| Compound | Space group | Case | Functional | Remark | Result | lab value |
|---|---|---|---|---|---|---|
| tetragonal zirconium(IV) oxide | - | ε_biax = -1% in the (001) plane | rigid-ion Morse (force field) | doubtful | energy relative to the unstrained cell 5.291 meV/atom; mean in-plane stress, positive in tension -7.822 GPa | - |
| CoCu | R-3m | - | SevenNet-l3i5 (machine-learned potential) | - | bulk modulus 201 GPa | - |
| ordered In0.5Sc0.5N | P3m1 | under uniaxial strain of -2% in the [1-100] direction | PBEsol | - | lattice constant a 3.490 Å; lattice constant c 5.502 Å; density 5.300 g/cm³; mean distance to the nearest neighbour 2.105 Å; shortest distance from N to its first shell of neighbours 2.092 Å; longest distance from N to its first shell of neighbours 2.176 Å | - |
| CaAgGaSb2 | P3m1 | - | SCAN | - | density of states within about 0.2 eV of the Fermi level 0.276 states/eV per atom | - |
| alpha-cristobalite germanium(IV) oxide | - | - | LDA | - | computed band gap 3.43 eV | GeO2 (rutile, P42/mnm): band gap 4.68 eV (10 K, optical absorption) |
| Ni4MnVO8 | Imm2 | - | PBE+U | - | largest spin moment on one atom 3.920 μB | - |
| GaInO3 | C2/m | at 8 GPa | PBEsol | - | volume 11.0 Å³ per atom | GaInO3 (P63/mmc) at ambient pressure: volume 11.42 Å³/atom (diffraction) |
| IrMn | P4/mmm | ε_biax = +1.2% in the (001) plane | LDA | - | computed band gap 0.00 eV | - |
| InGa3Al2N6 | P3m1 | (0001) biaxial strain, ε∥ = +2.25%, ε⊥ = 0 | PBE+D4 | - | hole mass (harmonic mean over directions) 0.665 m_e | - |
| R8 elemental silicon | R-3 | ε_biax = +1% in the (0001) plane | PBE | - | lowest optical phonon at the zone centre (negative if imaginary) 133.9 cm⁻¹ | - |
| AlAg | R-3m | - | r2SCAN | doubtful | mean Fermi velocity 9.648 10⁵ m/s | - |
| Pb2TiZrO6 | I4mm | - | HSE06 | - | computed band gap 3.67 eV | - |
| In2AuSb3 | P-3m1 | - | MACE-MPA-0 (machine-learned potential) | - | shear modulus (Hill average) 11.26 GPa; Young's modulus (Hill average) 31.09 GPa; elastic constant C11 55.93 GPa; elastic constant C12 36.63 GPa; elastic constant C13 37.14 GPa; elastic constant C33 55.19 GPa | - |
| Ba2Sb | I4/mmm | - | PBEsol | - | density of states within about 0.2 eV of the Fermi level 0.696 states/eV per atom; shear modulus (Hill average) 15.82 GPa; Young's modulus (Hill average) 39.33 GPa; elastic constant C11 42.68 GPa; elastic constant C12 9.05 GPa; elastic constant C13 16.49 GPa | - |
| WC-type NbN | P-6m2 | +1% uniaxial strain along [0001] | PET-MAD-S 1.6 (machine-learned potential) | - | volume 11.0 Å³ per atom | unstrained NbN (P-6m2): volume 10.44 Å³/atom (diffraction) |
| alpha-cristobalite-like carbon dioxide | - | - | PET-OMat-S (machine-learned potential) | - | volume 7.8 Å³ per atom | CO2 (Pa-3): volume 14.82 Å³/atom (150 K, diffraction) |